DFT results

[rVV10] Sn₃CdO₄ (P4mm): a-axis length = 3.966 Å, cell length c = 9.465 Å, crystal density = 5.939 g/cm3, avg. NN distance r_NN = 2.249 Å
[PET-OMat-S (machine-learned potential)] AuGaSe2 (P-3m1): enthalpy of formation = -0.1 eV/atom
[EAM (force field)] FeMoTi₂ (P2/m) (remark: doubtful: it relaxed to a cell whose proportions differ from the given one's by over 8%): bulk modulus K = 143 GPa
[GFN1-xTB (tight binding)] Ga₅InN₆ (P31m): V/N = 14 Å³/atom
[B3LYP] ZnPbSSe (R3m): calculated minimum direct band gap = 1.659 eV
[DFT-PBE] Sn₂MgSSe₂ (P3̄m1): bulk modulus K = 54 GPa
[rigid-ion Morse (force field)] SnTi₂Sr₃O₉ (P4/mmm), under uniaxial strain of -1.2% in the [100] direction: V/N = 12 Å³/atom
[PBE+D3(BJ)] NbFeAs₂Cl₂ (P6̄m2): enthalpy of formation = -0.5 eV/atom
[SevenNet-l3i5 (machine-learned potential)] LaB₆ (Pm3̄m): minimum optical phonon frequency ω_min at the Γ point (imaginary modes negative) = 126.7 1/cm
[DFT-PBE] NbMo2Si6 (C2/m): enthalpy of formation = -0.5 eV/atom
[DFT-PBE] CuIrLa₂Sb₄ (P4̄m2): electronic density of states near the Fermi level (within about 0.2 eV) = 0.647 states/eV per atom
[LAK] Zr3P2S3 (P-62m), -1.5% uniaxial strain along [0001]: electronic density of states near the Fermi level (within about 0.2 eV) = 0.141 states/eV per atom
[DFT-PBE] δ-WN (P6̄m2) (remark: without LO-TO splitting): highest-frequency Γ mode without LO–TO splitting = 458 1/cm
[DFT (LDA)] Al₂GaInO₆ (Cm): calculated minimum direct band gap = 2.744 eV
[DFT-PBEsol] MnAs2O4 (P42/mbc) (remark: not the ground state): V/N = 15 Å³/atom
[vdW-DF-C09] NiBr₂ (P4₂/mnm) (remark: doubtful): V/N = 20 Å³/atom [lab value: NiBr2 (R-3m): volume = 24.21 Å³/atom (diffraction)]
[BLYP] ordered Zr₀.₅Ti₀.₅Ir₂ (F4̄3m): electronic density of states near the Fermi level (within about 0.2 eV) = 1.107 states/eV per atom
[PBE+D3(BJ)] ordered AlAs₀.₅P₀.₅ (P4̄m2) (remark: without LO-TO splitting): highest-frequency Γ mode without LO–TO splitting = 421 1/cm
[rev-vdW-DF2] Sc₂Ge₂Te₅ (P3̄m1), biaxial ε_∥ = +0.5%, (112̄0) plane: V/N = 29 Å³/atom
[DFT (LDA)] MnHgSSe (Cm): maximum spin magnetic moment on a single atom = 3.938 μ_B
[DFT-PBE] L12 NbRu3 (Pm-3m): bulk modulus K = 269 GPa
[DFT-PBE] alpha-Li₃N (remark: doubtful): mean electronic dielectric constant ε_∞ = 5.874, direction-averaged n(0) = 2.424 [lab value: refractive index = 2.12 (at 589 nm)]
[DFT-PBE] Ag (Fm3̄m): bulk modulus K = 92 GPa [lab value: bulk modulus = 101 GPa]
[PET-MAD-S 1.6 (machine-learned potential)] In₅P₂As₂Sb (Imm2): Debye temperature (elastic) = 239.3 K